GW (G0W0@PBE) predicts that LaScAl2O6 (No. 155) has a calculated band-gap energy of 6.0 eV.
WC gives cubic perovskite CsSnF3 a calculated band-gap energy of 1.4 eV.
mBJ predicts that Ca2HfZrO6 (No. 123) (at the lattice parameters of Sr2HfZrO6) has a calculated band-gap energy of 4.4 eV.
PBE predicts that TaNb2 (Fmmm) (-2.4% biaxial strain in the (001) plane, other dimensions held) has a calculated band-gap energy of 0.0 eV.
GFN1-xTB (tight binding) predicts that Si2C3 (No. 119) (-1.2% uniaxial deformation along [001]) has a calculated band-gap energy of 1.8 eV.
PBEsol predicts that an isolated sheet of BiAsS3 has a calculated band-gap energy of 1.3 eV.
Experimentally, In0.5Ga0.5N (alloy, wurtzite, P63mc) has a band gap of 1.75 eV (film, 295 K, optical absorption). GW (G0W0@LDA) gives InGaN2 (No. 156) (biaxially strained by -1.5% in the (11-20) plane) a calculated band-gap energy of 0.9 eV.
HSE06@PBE predicts that PbSi9 (No. 82) (shear strain of +5.4% between the [110] and [001] directions) has a calculated band-gap energy of 0.6 eV.
HSE06 gives Pb3PtS8 (R-3m) a calculated band-gap energy of 0.8 eV.
Experimentally, unstrained InN (phase not stated) has a band gap of 0.7 eV (typical value). PBE predicts that B1 InN (+0.8% uniaxial deformation along [001]) has a calculated band-gap energy of 0.0 eV.
r²SCAN+D3(BJ) gives Cs5Cl3Br2 (No. 71) a calculated band-gap energy of 5.1 eV.
revTPSS predicts that AgLiTa2S6 (No. 65) (at 4.5 gigapascals) has a calculated band-gap energy of 0.0 eV.
PBE0 gives Sr3Ti2SnO9 (No. 123) a calculated band-gap energy of 4.1 eV.
As measured, MgTe (F-43m) has a band gap of 3.6 eV. LDA predicts that MgTe (No. 216) has a calculated band-gap energy of 2.4 eV.
LDA gives Zn5S3Se2 (No. 160) (biaxially strained by -1.5% in the (10-10) plane) a calculated band-gap energy of 1.5 eV.
GW (G0W0@PBE) predicts that GaSBr (No. 59) (-2.4% uniaxial deformation along [010]) has a calculated band-gap energy of 2.3 eV.
SCAN gives W2GeSi3 (No. 10) (shear strain of +3.38% between the [001] and [010] directions) a calculated band-gap energy of 0.0 eV.
When unstrained ZrTiO4 (alloy, Pbcn) is measured, the band gap is 3.65 eV (diffuse reflectance at room temperature). optB88-vdW predicts that ZrTiO4 (No. 65) (biaxially strained by -0.8% in the (100) plane) has a calculated band-gap energy of 2.0 eV.
r2SCAN predicts that GaAl2AsSb2 (No. 156) (biaxially strained by -1.5% in the (0001) plane) has a calculated band-gap energy of 0.7 eV.
GW (G0W0@PBE) gives OsPAs (No. 31) (at 8 gigapascals) a calculated band-gap energy of 1.0 eV.
TPSS predicts that Sr2LaNbO6 (No. 25) (+3% equibiaxial strain in (001), other strain components zero) has a calculated band-gap energy of 2.8 eV.
When LaRu3Si2 (phase not stated) is measured, the band gap is 0 eV (a metal, no gap). PW91 predicts that LaRu3Si2 (No. 191) (initial symmetry P63/m) has a calculated band-gap energy of 0.0 eV.
In experiments on CdSb (Pbca), the band gap is 0.46 eV (298 K). WC predicts that CdSb (P4/mmm) has a calculated band-gap energy of 0.0 eV.
rSCAN gives AgCo (No. 187) a calculated band-gap energy of 0.0 eV.
r2SCAN predicts that InPtZn (Imma) has a calculated band-gap energy of 0.0 eV.
GW (G0W0@PBE) predicts that HfTiZr2O8 (I-42m) (+0.75% biaxial strain in the (001) plane) has a calculated band-gap energy of 5.3 eV.
Measurements on NaNbO3 (Pbcm) find a band gap of 3.48 eV. HSE06@PBE predicts that NaNbO3 (No. 160) has a calculated band-gap energy of 4.1 eV.
When PbS0.5Se0.5 (alloy, Fm-3m) at ambient pressure is measured, the band gap is 0.33 eV (300 K). HSE06 gives Pb2SSe (R-3m) (at 2 GPa) a calculated band-gap energy of 0.8 eV.
r2SCAN predicts that CsNaF2 (No. 166) (biaxially strained by +1% in the (0001) plane) has a calculated band-gap energy of 6.2 eV.
LDA predicts that Mo4Se4TeS3 (No. 8) has a calculated band-gap energy of 0.5 eV.
HSE06 gives In2ScAlN4 (No. 6) a calculated band-gap energy of 2.1 eV.
PBE0@PBE predicts that Mg3ZnTe4 (No. 215) has a calculated band-gap energy of 3.3 eV.